Simulation summary

| formula | symmetry | case | method | remark | result | expt. |
|---|---|---|---|---|---|---|
| In3Ga5P2As6 | R3m | - | DFT-r2SCAN | - | lattice constant a 4.084 angstrom; cell length c 80.46 angstrom; D_calc 5.164 g/cm3; mean NN distance 2.471 angstrom; shortest center-to-vertex distance in the In coordination polyhedron 2.555 angstrom; longest In–neighbour distance in the first coordination sphere 2.638 angstrom | - |
| lutetium carbide (Lu5C) | R-3m, #166 | - | DFT-PBEsol | - | volume per atom 23.8 Å^3/atom | - |
| Mg2LiGaS4 | I-42m | - | PET-MAD-S 1.6 (machine-learned potential) | without LO-TO splitting | highest Γ-point phonon frequency 358 cm-1 | - |
| sodium bismuth sulfide (NaBiS2) | R-3m, #166 | - | SCAN+rVV10 | - | ΔE_f -0.58 eV/atom | - |
| titanium molybdenum silicide (Ti3MoSi2) | P4/mmm, #123 | - | DFT-PBEsol | doubtful: differences from other cells or methods may come from unequal k-meshes, smearings or other settings | electron-phonon resistivity at 300 K 70.7 micro-ohm cm | - |
| Ga2AlN2As | P3m1, #156 | on the lattice of Ga2AlN2P | DFT-r2SCAN | - | mean NN distance 2.004 angstrom; avg. NN distance at the As site (4 neighbors) 2.301 angstrom | - |
| In3GaTeS3 | Pm, #6 | - | r2SCAN+D3(BJ) | - | volume per atom 25.0 Å^3/atom | - |
| palladium iridium silicide (PdIr2Si2) | P-3m1, #164 | - | vdW-DF-cx | - | volume per atom 14.6 Å^3/atom | - |
| In2AlGaP3As | Cm, #8 | -0.5% biaxial strain in the (010) plane | DFT-r2SCAN | - | lowest optical phonon frequency at Γ (imaginary shown as negative) 67.02 cm-1; average electronic part of the relative permittivity 9.340; long-wavelength index of refraction (isotropic average) 3.056 | - |
| intermetallic Hf2TiMnAl3 | P6mm, #183 | +2% uniaxial strain along [11-20] | r2SCAN+rVV10 | doubtful | volume per atom 17.3 Å^3/atom | - |
| potassium mercury tin selenide (K2HgSnSe4) | I-42m, #121 | +3% biaxial strain in the (001) plane | PET-MAD-S 1.6 (machine-learned potential) | - | energy difference ΔE with respect to the unstrained lattice 6.962 meV per atom; average in-plane normal stress (+ tensile, − compressive) 1.229 GPa | - |
| strontium copper oxide (SrCu2O3) | Cmmm, #65 | at 15 GPa | DFT-PBEsol | - | lattice constant a 3.826 angstrom; cell length b 11.28 angstrom; cell length c 3.166 angstrom; D_calc 6.383 g/cm3; mean NN distance 1.961 angstrom; longest Cu–neighbour distance in the first coordination sphere 1.914 angstrom | SrCu2O3 (Cmmm): a = 3.93 Å (290 K, powder X-ray diffraction, on the paper's own axes) |
| CuScTe2 | R3m | - | MACE-MPA-0 (machine-learned potential) | - | ΔE_f -0.60 eV/atom | - |
| SrGeTeO6 | P312 | - | DFT-HSE06 | - | calculated lowest direct band-gap energy E_dir 5.287 eV | - |
| Cu2AlBS4 | I-4, #82 | +1.6% biaxial strain in the (001) plane | DFT-PBEsol | - | energy difference ΔE with respect to the unstrained lattice 3.207 meV per atom; average in-plane normal stress (+ tensile, − compressive) 1.992 GPa | - |
| Hg2Zn3SSe4 | R3m, #160 | - | DFT-r2SCAN | without LO-TO splitting | highest Γ-point phonon frequency 311 cm-1 | - |